Simulation summary

trigonal Cd₂Zn₂S₃Se [P3m1, trigonal], neutral vacancy on the cadmium sublattice (site 1 of 2), pure-element reservoirs, 32-atom supercell by GGA-PBEsol (remark: doubtful) => ΔEf 3.66 eV
rhombohedral InAlN₂ [R3m, rhombohedral], substitutional carbon on the nitrogen site (next to 1 Al and 3 In), sublattice concentration 1/14 by GGA-PBEsol (remark: doubtful: the moment doesn't fit the electron count, so bands are partly filled on this k-mesh) => cell spin magnetic moment 0.798 μ_B, highest spin moment of any atom 0.171 μ_B
NaBiSn2O6 [R3] by GGA-PBEsol => elastic stiffness coefficient c33 176.1 GPa, elastic stiffness coefficient c44 66.00 GPa, max. Γ phonon freq. (computed cell) 698.4 cm⁻¹, Hill-averaged Poisson ratio 0.283, polycrystalline longitudinal sound velocity 5.402 km s⁻¹, speed of sound (shear waves, polycrystal) 2.972 km s⁻¹
orthorhombic HfSnO₄ (010) surface [Pnc2, orthorhombic], film thickness 4.9 Å by vdW-DF-C09 => valence band maximum below the vacuum level 7.62 eV
rhombohedral ZnSiAsSb [R3m, rhombohedral] by GGA-PBEsol => mean atomic volume 24.3 A^3/atom
tetragonal HfO₂ (100) surface, film thickness 5.3 Å by revPBE => valence band maximum below the vacuum level 4.31 eV
ScPdSb, (110)-oriented film, approximately 9 Å thick, indexed in the ordered unit cell, with Ta on the outermost Sb sites by GGA-PBEsol => DOS near EF (about ±0.2 eV) 0.788 states/eV per atom
hexagonal WMoSe₄ [P-6m2, hexagonal] by rev-vdW-DF2 => calculated widest band gap in the vicinity of the Fermi level 0.857 eV, calculated occupied-unoccupied gap 0.857 eV; vs measured: Mo0.5W0.5Se2 (monolayer, P63/mmc): optical gap = 1.57 eV (monolayer, 300 K, photoluminescence)